First-principles data

We ran HSE06 hybrid DFT on manganese palladium fluoride (MnPdF<sub>4</sub>) (#65) and found that its maximum on-site magnetic moment is 4.24 μB and its saturation magnetisation μ_0M_s is 0.42 T. We ran r²SCAN+rVV10 on Tl<sub>2</sub>AgSbS<sub>4</sub> (#9) and found that its calculated min. direct gap is 1.63 eV. We ran r2SCAN meta-GGA on La3TaSb2As3 (P63/mcm) and found that its crystal density is 7.56 g/cm³, its energy above the convex hull of competing phases is 49 meV atom⁻¹, its cohesive energy of the solid is 4.97 eV per atom and its electronic DOS g(E<sub>F</sub>) is 0.16 per eV per atom. When lanthanum nickel manganite (La<sub>2</sub>NiMnO<sub>6</sub>) (#87) is calculated with DFT (PBE), the crystal density is 6.91 g/cm³, the energy above the convex hull of competing phases is 9 meV atom⁻¹ and the cohesive energy of the solid is 6.03 eV per atom. We ran HSE06 hybrid DFT on K<sub>2</sub>VAsO<sub>5</sub> (#28) and found that its calculated min. direct gap is 1.91 eV. We ran HSE06 hybrid DFT on NaBiTi2O6 (Pmc21) and found that its calculated E<sub>g</sub> is 3.75 eV. In the lab, Na0.5Bi0.5TiO3 (alloy, R3c) shows an optical gap of 3.03 eV (ceramic, direct-gap Tauc plot, UV-visible Tauc plot). When intermetallic LaZn<sub>2</sub> (#74) is calculated with DFT (PBE), the atomic volume is 22.5 Å3/atom. In the lab, it shows a volume of 23.00 Å³/atom (diffraction). When lead pyrosulfate (PbS<sub>2</sub>O<sub>7</sub>) (#15) is calculated with DFT (PBE), the crystal density is 3.60 g/cm³, the energy above the convex hull of competing phases is 1 meV atom⁻¹ and the cohesive energy of the solid is 4.39 eV per atom.